crystal  space group  case  method  remark  result  observed
GeSi11  Pmm2  -  HSE  -  calculated smallest direct gap 1.288 eV  -
rock-salt SnTe  Fm-3m  -1% biaxial strain in the (001) plane  PET-OMat-S (machine-learned potential)  -  volume 32 Å³/atom  unstrained SnTe (Fm-3m): volume 31.11 Å³/atom (diffraction)
NiAg2Al5  Pmm2  +1.2% biaxial strain in the (001) plane  r²SCAN  -  density of states within about 0.2 eV of the Fermi level 0.305 states/eV per atom  -
Ba3ZrNb2O9  P-3m1  -  GGA-PBE  doubtful: it includes the strain energy of another functional's geometry  formation energy -3.0 eV/atom  -
cubic antiperovskite Ca3NSb  -  on the lattice of Ca3NBi  MACE-MPA-0 (machine-learned potential)  -  longitudinal speed of sound in a polycrystal 5.459 km/s; transverse speed of sound in a polycrystal 3.393 km/s; elastic Debye temperature 386.9 K  -
CoPtGeSi  Pm  +1.5% biaxial strain in the (001) plane  GGA-PBE  -  volume 15 Å³/atom  -
Sr2RuO2S2  Imm2  +1% biaxial strain in the (001) plane  GGA-PBEsol  -  energy relative to the unstrained cell 2.249 meV/atom; mean in-plane stress, positive in tension 2.102 GPa  -
hexagonal GaTe  -  -  r2SCAN+D3(BJ)  doubtful: it includes the strain energy of another functional's geometry  formation energy -0.4 eV/atom  GaTe (C2/m): formation enthalpy -78.8 kJ/mol (298 K, calorimetry)
YAlO3  I4/mcm  -  GGA-PBEsol  -  lowest optical phonon at the zone centre (negative if imaginary) -171.0 cm⁻¹; mean electronic relative permittivity 4.369; long-wavelength refractive index (mean over directions) 2.090; birefringence (extraordinary less ordinary index) 0.108  YAlO3 (Pnma): size of the birefringence 0.017 (single crystal, at 589 nm); YAlO3 (orthorhombic distorted perovskite (Pbnm), Pnma): electronic permittivity 3.677 (single crystal, along a, 300 K, spectroscopic ellipsometry); YAlO3 (perovskite): refractive index 1.94 (emission peak 347 nm)
LaBiAl2O6  P42/mcm  -3% biaxial strain in the (001) plane  r²SCAN  -  volume 10 Å³/atom  -
GaAlN2  P3m1  +1.5% uniaxial strain along [1-100], other dimensions held  GGA-PBEsol  without LO-TO splitting  highest zone-center phonon frequency 689 cm-1  -
CdBe4Au3  R3  -  WC  -  density of states within about 0.2 eV of the Fermi level 0.208 states/eV per atom  -
MoS2  -  two-dimensional crystal, +2.4% biaxial strain in its plane  HSE06@PBE  -  ionization energy 6.0 eV  -
Li8GeO6  R-3  -  PBE0@PBE  -  calculated band gap 6.7 eV  -
PdTeSe  P21/c  -  GGA-PBE  -  shortest distance from Te to its first shell of neighbours 2.682 Å; longest distance from Te to its first shell of neighbours 2.830 Å  -
TiNb5CN5  P3m1  at 8 GPa  PW91  -  density of states within about 0.4 eV of the Fermi level 0.424 states/eV per atom  -
InGaSe3  R32  on the lattice of InGaS3  r²SCAN  -  mean distance to the nearest neighbour 2.482 Å; mean distance from the Se site to its 4 nearest neighbours 2.556 Å  -
Ru  Fm-3m  -  GGA-PBE  -  elastic constant C44 241.5 GPa; Poisson's ratio (Hill average) 0.252; longitudinal speed of sound in a polycrystal 6.735 km/s; transverse speed of sound in a polycrystal 3.880 km/s; elastic Debye temperature 534.6 K  Ru (A3, P63/mmc): Debye temperature 580 K; Ru (P63/mmc): longitudinal speed of sound 6.534 km/s (298 K); Ru (hcp, P63/mmc): Poisson's ratio 0.25 (298 K, annealed), transverse speed of sound 3740 m/s
K2PbSnCl6  P4/mmm  -  r²SCAN  -  formation energy -1.6 eV/atom  -
La2HgGeO6  P4/mmm  -  PW91  -  density of states within about 0.2 eV of the Fermi level 0.329 states/eV per atom  -
NbMo  R-3m  -  GGA-PBE  -  volume 17 Å³/atom  -
BP  P6_3/mmc  at 3 GPa  GFN1-xTB (tight binding)  -  volume 14 Å³/atom  BP (F-43m) at ambient pressure: volume 11.68 Å³/atom (diffraction)
Al2SeS  -  two-dimensional crystal  WC  -  calculated band gap 2.0 eV  -
AuAgSb  P4/nmm  -  LDA  -  density of states within about 0.2 eV of the Fermi level 0.326 states/eV per atom  -
MgSiO3  C2/m  +1.5% biaxial strain in the (001) plane  GGA-PBE  -  calculated smallest direct gap 4.580 eV  unstrained MgSiO3 (enstatite, Pbca): band gap 8.8 eV (300 K, normal-incidence specular reflectance)
orthorhombic BaF2  Pnma  -  GGA-PBE  without LO-TO splitting  highest zone-center phonon frequency 319 cm-1  BaF2 (fluorite, Fm-3m): highest zone-centre phonon 240.9 cm⁻¹ (single crystal, 300 K, Raman spectroscopy)
MoSe2  -  two-dimensional crystal, +3% biaxial strain in its plane  MS2  -  energy relative to the unstrained cell 23.47 meV/atom; mean in-plane stress, positive in tension 3.839 N/m  -
Ta2Cr3CN4  Amm2  -  revPBE  doubtful: it includes the strain energy of another functional's geometry  formation energy -0.4 eV/atom  -
ScInN2  P3m1  -  PET-MAD-S 1.6 (machine-learned potential)  -  formation energy -1.1 eV/atom  -
BiSb3S6  -  two-dimensional crystal, +1.6% biaxial strain in its plane  PBE+D3(BJ)  -  energy relative to the unstrained cell 3.567 meV/atom; mean in-plane stress, positive in tension 1.256 N/m  -
TiSiO4  R-3m  at 2 GPa  rigid-ion Morse (force field)  -  volume 20 Å³/atom  -
CdO  F-43m  -  GGA-PBEsol  -  shear modulus (Hill average) 15.77 GPa; Young's modulus (Hill average) 45.04 GPa; elastic constant C11 113.3 GPa; elastic constant C12 100.6 GPa; elastic constant C44 28.45 GPa; Poisson's ratio (Hill average) 0.428  -